DFT results

Fe2MoO6 (P63/mmc) by r²SCAN+U -> density 4.07 g cm⁻³, E_hull (compound itself excluded from the hull) 125 meV per atom
LaO3Y (Ibca) by HSE06 -> computed band gap 4.82 eV
TiSiOF6 (R3c) by r²SCAN+rVV10 -> net spin moment 0.00 μB/atom
La3SbSi3 (Cmcm) by r2SCAN (remark: the magnetic order is undecided) -> maximum local magnetic moment 0.14 μ_B, magnitude of the spin polarization at the Fermi level 14 %
S2Sb (C2/m), non-spin-polarized by r²SCAN+rVV10 -> volume per atom 25.7 Å^3/atom
GaP3Y2 (P3m1) by r²SCAN+rVV10 -> volume per atom 21.9 Å^3/atom
Li7O3 (Pmmn) by r2SCAN -> density 1.69 g cm⁻³, E_hull (compound itself excluded from the hull) 12 meV per atom, cohesive energy (E_coh) 3.73 eV per atom, electronic density of states at the Fermi level N(E_F) 0.05 per eV per atom
Ag3CuSTe (P4332) by HSE06+D3 -> computed lowest direct bandgap 0.76 eV, density 7.65 g cm⁻³
S6Si2Zr (P-3m1) by r²SCAN+rVV10 -> density 3.00 g cm⁻³, E_hull (compound itself excluded from the hull) 157 meV per atom, cohesive energy (E_coh) 4.73 eV per atom
Al4CN2O (Pmn21) by r2SCAN -> shear modulus μ 111 GPa, Young's modulus 277 GPa
Fe2Te4Tm (P-3m1) by r2SCAN (remark: 4f moments left out) -> maximum local magnetic moment 3.42 μ_B, μ_0M 0.00 T, magnitude of the spin polarization at the Fermi level 0.00 %, magnetic energy difference ΔE = E_other − E_FM (lowest-energy other order) -244 meV per magnetic atom
FeO6Sc3 (P1) by r²SCAN+U -> density 4.13 g cm⁻³, E_hull (compound itself excluded from the hull) 22 meV per atom
lambda-CoO2 by r²SCAN+U -> volume per atom 10.2 Å^3/atom; vs lab value: CoO2 (Cm): volume 10.12 Å³/atom (diffraction)
Cu2Ga2O5 (P-1) by r2SCAN -> enthalpy of formation -1.41 eV per atom
As2BaGaLiO5Sc2Sr2 (Imma) by HSE06 -> computed band gap 2.12 eV
BaS3V (Cmcm) by r²SCAN+U+rVV10 -> volume per atom 23.8 Å^3/atom; vs lab value: volume 21.73 Å³/atom (diffraction)